| crystal | space group | system | theory | result | lab value |
|---|---|---|---|---|---|
| rubidium potassium palladium bromide (RbKPdBr$_4$) | Pmmm | - | GLLB-SC | calculated smallest direct gap 2.700 eV | - |
| hexagonal Ga$_2$S$_3$ | - | -2% equibiaxial strain in (0001) | DD-r2SCANH | calculated smallest direct gap 3.501 eV | unstrained Ga2S3 (Cc): band gap 3.2 eV |
| S1 Sc2 Se1 Te1 | P2/m | - | optB86b-vdW | calculated smallest direct gap 0.266 eV | - |
| ordered In$_{0.75}$Ga$_{0.25}$Te$_{0.25}$S$_{0.75}$ | Pm | +0.5% equibiaxial strain in (001) | r2SCAN | calculated smallest direct gap 1.665 eV | - |
| half-Heusler TiPtGe | F-43m | -3% biaxial strain in the (110) plane | HSE06 | calculated smallest direct gap 2.409 eV | - |
| Br2 Cl4 Cs2 Pb1 | I4/mmm | - | HSE06 | calculated smallest direct gap 2.184 eV | - |
| Cd4 S6 Se1 Zn3 | R3m | at 4 gigapascals | HSE06 | calculated smallest direct gap 1.846 eV | - |
| Ca1 Cd1 H1 P1 | R-3m | - | HSE06 | calculated smallest direct gap 2.458 eV | - |
| B2 Cd1 O6 Si1 | R-3 | - | GW (G0W0 from r2SCAN) | calculated smallest direct gap 7.109 eV | - |
| Ca3 S2 Se1 | P-3m1 | -3.6% (10-10) biaxial strain, out-of-plane dimension fixed | HSE06 | calculated smallest direct gap 3.724 eV | - |
| cesium lithium gold fluoride (Cs$_2$LiAuF$_6$) | I4/mmm | under +4.5% shear between [110] and [001] | HSE06 | calculated smallest direct gap 3.886 eV | - |
| Al4 As5 B1 | R3m | - | TM | calculated smallest direct gap 0.540 eV | - |
| chalcopyrite ZnGeP$_2$ | I-42d | +1.2% equibiaxial strain in (001) | v2-sregTM | calculated smallest direct gap 1.297 eV | unstrained ZnGeP2 (I-42d): smallest direct gap 2.39 eV (300 K, reflectance spectra) |
| BaCuBSe3 | C2/m | at 6 GPa | HSE06 | calculated smallest direct gap 1.375 eV | - |
| GaAl2BAs4 | Pmm2 | on the lattice of GaAl2BP4 | SOGGA11-X | calculated smallest direct gap 3.107 eV | - |
| Mg3CdO4 | P-6m2 | - | HSE06 | calculated smallest direct gap 3.155 eV | - |
| ordered CuIn$_{0.5}$Ga$_{0.5}$S$_2$ | I-42m | - | r2SCANh | calculated smallest direct gap 1.263 eV | - |
| Cu2CdSiS2Te2 | C2 | -1% uniaxial strain along [001] | HSE06 | calculated smallest direct gap 1.690 eV; energy relative to the unstrained cell 0.345 meV/atom; uniaxial stress, positive in tension -0.464 GPa | - |
| Al1 B1 N2 | P-4m2 | +1.5% equibiaxial strain in (110) | DD-r2SCANH | calculated smallest direct gap 5.160 eV | - |
| magnesium copper sulfide (MgCu$_2$S$_2$) | R-3m | in the unit cell of MgCu$_2$Se$_2$ | HSE06 | calculated smallest direct gap 1.426 eV | - |
| half-Heusler LiZnAs | F-43m | -1% uniaxial strain along [110] | M11 | calculated smallest direct gap 5.853 eV | unstrained LiZnAs (F-43m): band gap 1.51 eV |
| cesium barium antimonide (CsBaSb) | P4/nmm | - | LDA | calculated smallest direct gap 0.835 eV | - |
| Al4 As3 In3 P4 | R3m | in the unit cell of In$_3$Al$_4$P$_4$Sb$_3$ | HSE12 | calculated smallest direct gap 1.170 eV | - |
| ordered In$_{0.25}$Ga$_{0.75}$Sb$_{0.25}$As$_{0.75}$ | Amm2 | at 1 gigapascals | M06 | calculated smallest direct gap 1.174 eV | - |
| wurtzite GaP | P6$_3$mc | +1.6% [11-20] uniaxial strain, lateral dimensions fixed | HSE06 | calculated smallest direct gap 2.024 eV | GaP (P63mc): band gap 2.19 eV (nanostructure, film, 10 K, photoluminescence excitation) |
| Te | P3$_1$21 | +1% [0001] uniaxial strain, lateral dimensions fixed | HSE06 | calculated smallest direct gap 0.999 eV | unstrained Te (P3221): band gap 0.33 eV |
| 1T-HfS2 | P-3m1 | - | M05 | calculated smallest direct gap 3.714 eV | - |
| molybdenum nitride (MoN$_2$) | P6$_3$/mmc | -2.4% uniaxial strain parallel to [11-20] | r2SCAN | calculated smallest direct gap 1.416 eV | - |
| CsNaPdH2 | I4mm | -1.5% biaxial strain in the (001) plane | HSE12s | calculated smallest direct gap 1.572 eV | - |
| ordered Rb$_{0.5}$K$_{0.5}$LiSe | P4mm | +3% (110) biaxial strain, out-of-plane dimension fixed | PBEsol | calculated smallest direct gap 2.218 eV | - |
| gallium aluminum nitride (GaAl$_2$N$_3$) | P3m1 | - | r2SCAN0 | calculated smallest direct gap 5.408 eV | GaAl2N3 (alloy, P63mc): band gap 4.87 eV (film, optical transmittance and reflectance) |
| Ga2 In1 P2 Sb1 | Imm2 | -2.25% uniaxial strain parallel to [010] | HSE06 | calculated smallest direct gap 0.914 eV; energy relative to the unstrained cell 4.356 meV/atom; uniaxial stress, positive in tension -2.533 GPa | - |